First-principles data

Ag2PbCl4 (C2/m, monoclinic) by GFN1-xTB (tight binding) => volume 26.1 Å³/atom
NaYO2 (P63/mmc, hexagonal), -2% uniaxial strain along [11-20] by DFT (r2SCAN) (remark: without LO-TO splitting) => top zone-centre optical mode 542 cm^-1
Sr2LaRu3O9 (P-3m1, trigonal) by hybrid DFT (HSE06) => total magnetic moment per atom 0.33 μB/atom
CsNa2Au3Bi2 (R-3m, rhombohedral) by optPBE-vdW (remark: doubtful: it relaxed to a cell whose proportions differ from the given one's by over 8%) => elastic stiffness c13 16.51 GPa, elastic stiffness c33 16.99 GPa, elastic stiffness c44 18.41 GPa, polycrystalline Poisson's ratio ν (Hill average) 0.295, longitudinal acoustic velocity (polycrystalline average) 1.981 km/s, polycrystalline transverse sound velocity 1.067 km/s
WRuSiGe3 (Cm, monoclinic) by rev-vdW-DF2 => D(E) averaged from about 0.2 eV below to about 0.2 eV above E_F 0.416 states/eV per atom
BaCuGe2 (R-3m, rhombohedral) by DFT (r2SCAN) => volume 22.9 Å³/atom
AgBSe2 (Cc, monoclinic) by hybrid DFT (HSE06) => calculated minimum vertical band gap 2.370 eV
Zn3SbI3 (Pm) by DFT (r2SCAN) => E_f -0.57 eV atom⁻¹
Ti2BiSbAs2 (Cm, monoclinic) by hybrid DFT (HSE06) => calculated band gap 0.00 eV
CaFeOS (P21, monoclinic) by DFT (r2SCAN) => volume 17.5 Å³/atom; vs expt.: CaFeOS (P63mc): volume = 17.29 Å³/atom (293 K, diffraction)
Al6P5As (Pmm2, orthorhombic) by DFT (PBEsol) => average electron effective mass 0.31 m₀
BAlAs2 (Pmm2), +3% biaxial strain in the (001) plane by SCAN+rVV10 => volume 18.5 Å³/atom
InSnO2 (R-3m) by DFT (PBEsol) => elastic stiffness c33 285.3 GPa, elastic stiffness c44 26.19 GPa, direction-averaged ω_p 5.548 eV, ω_p (basal plane) 6.618 eV, ħω_p,c 2.176 eV, orientationally averaged ρλ figure of merit 18.96 10⁻¹⁶ Ω m²
Mg4NbSO4 (I4/m, tetragonal) by DFT (r2SCAN) => E_f -2.11 eV atom⁻¹
Ge3Si (R3m, rhombohedral) by HSE12 => calculated band gap 1.24 eV
MnPtCu2 (I4/mmm, tetragonal), +3% uniaxial strain along [110] by hybrid DFT (HSE06) => volume 13.9 Å³/atom